{"formula": "InGa2P3", "sg": "P3m1", "case": "+1.5% biaxial strain in the (0001) plane", "xc": "DFT-PBEsol", "effective mass of electrons [m0]": 0.08}
{"formula": "TaWGe2Si2", "sg": "C2", "xc": "PET-OMat-S (machine-learned potential)", "remark": "without LO-TO splitting", "top zone-centre optical mode [cm^-1]": 386}
{"formula": "In4Ga4SSe7", "sg": "P3m1", "case": "at 4 GPa", "xc": "PBE+D3(BJ)", "a-axis length [angstrom]": 3.784, "c-axis length [angstrom]": 30.81, "density [g/cc]": 5.751, "average nearest-neighbour interatomic distance [angstrom]": 2.508, "shortest Se nearest-neighbour distance [angstrom]": 2.465, "longest Se bond length in the first coordination shell [angstrom]": 2.593}
{"formula": "InGa6AlN8", "sg": "Cm", "xc": "HSE06@PBE", "calculated direct band gap [eV]": 2.744}
{"formula": "PrVP", "sg": "Pnma", "xc": "DFT-PBE", "average volume per atom [Å³ per atom]": 20}
{"formula": "Sc3Ta3Bi2", "sg": "Amm2", "case": "at 2 GPa", "xc": "DFT-PBEsol", "calculated band gap Eg [eV]": 0.0}
{"formula": "Al3PAsSb", "sg": "P3m1", "xc": "PBEsol+D3", "vt (polycrystal) [km/s]": 3.205, "elastic Debye temperature θD [K]": 368.2}
{"formula": "Co2Ni2GeSi3", "sg": "Pm", "case": "-3% biaxial strain in the (001) plane", "xc": "SevenNet-0 (machine-learned potential)", "strain energy [meV/atom]": 11.73, "average in-plane stress (σxx + σyy)/2 (tensile > 0) [GPa]": -5.195}
{"formula": "MnFe3B4", "sg": "Pm", "case": "-1% biaxial strain in the (001) plane", "xc": "PET-OMat-S (machine-learned potential)", "average volume per atom [Å³ per atom]": 8}
{"formula": "BaTiO2S", "sg": "P4/mmm", "xc": "DFT-PBEsol", "calculated direct band gap [eV]": 0.810}
{"formula": "KLaZr2O6", "sg": "I-42m", "case": "-2.4% biaxial strain in the (001) plane", "xc": "HSE06@PBE", "remark": "doubtful: the pseudopotential, basis or grid may have caused an error", "calculated direct band gap [eV]": 5.937}
{"formula": "Ca2SnVO6", "sg": "P4/mmm", "xc": "DFT-HSE06", "remark": "doubtful", "net spin moment [μB/atom]": 0.1}
{"formula": "CaSrTiZrO6", "sg": "F-43m", "xc": "DFT-HSE06", "calculated band gap Eg [eV]": 4.0}
{"formula": "InN", "sg": "F-43m", "case": "-2.4% biaxial strain in the (001) plane", "xc": "rSCAN", "remark": "without LO-TO splitting", "top zone-centre optical mode [cm^-1]": 488, "expt.": "InN (F-43m): highest zone-centre phonon 457 cm⁻¹ (film, Raman scattering)"}
{"formula": "LiAlH4", "sg": "P-43m", "case": "+1.5% biaxial strain in the (110) plane", "xc": "DFT-PBEsol", "density [g/cc]": 0.967, "average nearest-neighbour interatomic distance [angstrom]": 1.669, "shortest Li nearest-neighbour distance [angstrom]": 1.855, "longest Li bond length in the first coordination shell [angstrom]": 1.858, "relative change in the (110) interplanar spacing [%]": -1.535, "expt.": "unstrained LiAlH4 (P21/c): density 0.92 g/cm³"}
{"formula": "MoReSe4", "case": "atomically thin sheet, +1% biaxial strain in its plane", "xc": "WC", "work function φ [eV]": 4.3}
{"formula": "ordered Ga0.5Al0.5Bi", "sg": "R3m", "xc": "DFT (LDA)", "remark": "doubtful: it includes the strain energy of another functional's geometry", "E_form [eV per atom]": 0.1}
{"formula": "InSc3O6", "sg": "R3", "xc": "DFT-PBEsol", "E_form [eV per atom]": -3.1}
{"formula": "In2O3", "sg": "P3121", "xc": "r2SCAN+rVV10", "remark": "doubtful", "harmonic mean of the directional hole effective masses [m0]": 1.976}
{"formula": "GeSiPAs", "sg": "R3m", "xc": "DFT (LDA)", "E_form [eV per atom]": 0.2}
{"formula": "Pb2SnSe3", "sg": "P-3m1", "xc": "HSEsol", "calculated band gap Eg [eV]": 0.4, "expt.": "Pb2SnSe3 (alloy, Fm-3m): band gap 0.1 eV (film, doped, 2 K, infrared Landau-level magneto-spectroscopy)"}
{"formula": "In2GaAl3N6", "sg": "Cm", "case": "+3% shear strain between [100] and [010]", "xc": "HSE06@PBE", "calculated direct band gap [eV]": 2.800}
{"formula": "Ge2Bi2O5", "sg": "P-3m1", "xc": "rev-vdW-DF2", "electronic density of states near the Fermi level (within about 0.2 eV) [states/eV per atom]": 0.084}
{"formula": "Cr2Fe2C", "sg": "P4/mmm", "case": "+1% uniaxial strain along [001]", "xc": "MACE-MPA-0 (machine-learned potential)", "strain energy [meV/atom]": 1.199, "longitudinal stress in uniaxial tension (+) or compression (−) [GPa]": 3.566}